Simulation summary

DFT-HSE06 gives Pb3CdSe4 (Amm2, #38) a calculated band gap of 0.91 eV.
DFT-r2SCAN gives Pd2AlSn (P21/c, #14) ([001] axis strained uniaxially by -2.4%) a calculated band gap of 0.00 eV.
DFT-PBEsol predicts that Mn4FePtPd4 (P4mm, #99) (fixed Mn4FePtNi4 cell) has a calculated band gap of 0.00 eV.
r2SCAN50 predicts that Pb2SeTe (P-3m1) has a calculated band gap of 3.19 eV. Experimentally, PbSe0.5Te0.5 (alloy, Fm-3m) has a band gap of 0.3 eV (300 K, optical gap).
DFT (LDA) gives Cd2Hg2ZnSe5 (I-4m2) (+2% uniaxial strain along [001]) a calculated band gap of 0.00 eV.
DFT-HSE06 predicts that MgTiIrGa (F-43m, #216) has a calculated band gap of 1.65 eV.
HSEsol+SOC gives Nb2NiBi (P21/m, #11) (+1% (010) biaxial strain) a calculated band gap of 0.00 eV.
DFT-r2SCAN gives NiAs-type NbS a calculated band gap of 0.00 eV.
LMBJ gives RbIrF6 (R-3m) a calculated band gap of 1.86 eV.
r2SCAN+rVV10 gives ThZrTiO6 (Cm) (+1.6% uniaxial strain along [100]) a calculated band gap of 3.67 eV.
DD-RSH-CAM gives C7H7BrN2S (P-1, #2) (under an applied pressure of 3 GPa) a calculated band gap of 5.43 eV.
DFT (LDA) predicts that Nb4Ir3Pt (P2/m) (at 7.5 GPa) has a calculated band gap of 0.00 eV.
DFT-PBEsol gives V3Co (Pm-3n) (+1% biaxial strain in the (110) plane) a calculated band gap of 0.00 eV.
HISS predicts that Nb5W2 (R-3m, #166) (fixed V5W2 cell) has a calculated band gap of 0.00 eV.
OFR2 predicts that WCd6 (Fm-3m, #225) has a calculated band gap of 0.00 eV.
mBEEF gives BaNb5O8 (P4/m, #83) a calculated band gap of 0.00 eV.
revPBE0 predicts that Ne (Im-3m) (+2% biaxial strain in the (001) plane) has a calculated band gap of 15.78 eV. In the lab, unstrained Ne (solid, Fm-3m) shows a band gap of 21.58 eV.
GW (G₀W₀@r2SCAN) predicts that MgB2GeO6 (R-3, #148) (+3% shear deformation between [1-100] and [0001]) has a calculated band gap of 7.62 eV.
ωB97X gives Tl2AgRhCl6 (Fm-3m, #225) a calculated band gap of 7.28 eV.
DFT-HSE06 gives YPd4Cu2Cd (R-3m, #166) a calculated band gap of 0.00 eV.
HSE06+D3 predicts that C5H7Br2N5 (Pnma, #62) has a calculated band gap of 3.56 eV.
DFT-HSE06 gives a sheet of As5P (+3% biaxial strain in its plane) a calculated band gap of 0.94 eV.
r2SCAN+D3(BJ) gives 1T-Sc2CCl2 a calculated band gap of 1.12 eV.
DFT-PBEsol predicts that Au4Ga3Sb3 (P3m1, #156) has a calculated band gap of 0.00 eV.
HISS predicts that Ca4Ni4Cd (C2/m) has a calculated band gap of 0.00 eV.
DFT-HSE06 predicts that LiNb13O33 (C2/m, #12) (+0.75% shear deformation between [100] and [010]) (remark: doubtful: the cells may differ in a second way, such as a distortion that only some of them made, so their differences needn't come from the stated change) has a calculated band gap of 3.32 eV.
r2SCAN+rVV10 gives YScAu2Sn2 (P3m1, #156) a calculated band gap of 0.00 eV.
PBE0@PBE predicts that a sheet of B2NSb (+0.75% biaxial strain in its plane) has a calculated band gap of 1.59 eV.
revM11 predicts that CdCN2 (P21/c) (on the lattice of HgCN2) has a calculated band gap of 8.67 eV.
M06 gives GaAlSTeSe (P1, #1) a calculated band gap of 3.64 eV.
PBE0-1/3 predicts that TiSn3S8 (P3m1, #156) ([1-100] axis strained uniaxially by -2%) has a calculated band gap of 2.57 eV.
OFR2 predicts that Cr4ZrSe8 (P-3m1, #164) (+2.25% (0001) biaxial strain) has a calculated band gap of 0.00 eV.